[PET-OMAD-S (machine-learned potential)] wurtzite indium nitride (space group P63mc, No. 186), +1.5% shear strain between [11-20] and [0001] (remark: without LO-TO splitting): highest zone-center phonon = 554 cm-1 [experiment: InN (F-43m): highest zone-centre phonon = 457 cm⁻¹ (film, Raman scattering)]
[HSE06] Mg3CuO4 (space group Pm-3m): calculated band gap = 0.00 eV
[PBEsol] LuCo4B (space group P6/mmm), spins ferromagnetic: magnetic moment = 0.58 μB/atom [experiment: LuCo4B (P6/mmm): saturation moment per atom = 0.357 μB]
[revPBE] In (space group Pm-3m) (remark: doubtful): mean Fermi velocity = 12.54 10⁵ m/s
[BLYP] Tl2VCS (space group P-6m2, No. 187): volume = 22.5 Å³/atom
[PET-OMAD-S (machine-learned potential)] NaH (sodium hydride) (space group Fm-3m, No. 225), -1.5% biaxial strain in the (001) plane: energy relative to the unstrained cell = 1.019 meV/atom, mean in-plane stress, positive in tension = -0.798 GPa
[PBE] NbN (niobium nitride) (space group P63mc, No. 186): longitudinal speed of sound in a polycrystal = 6.610 km/s, transverse speed of sound in a polycrystal = 2.740 km/s, elastic Debye temperature = 390.5 K [experiment: NbN (hexagonal epsilon-NbN, P63/mmc): longitudinal speed of sound = 8.77 km/s (ceramic, 300 K, ultrasonic interferometry), transverse speed of sound = 4.91 km/s (ceramic, 300 K, ultrasonic interferometry), Debye temperature = 738 K (ceramic, 300 K, from elastic constants, ultrasonic interferometry)]
[WC] TiPtSe2Te2 (space group P-3m1, No. 164), at 4 GPa: magnetic moment = 0.04 μB/atom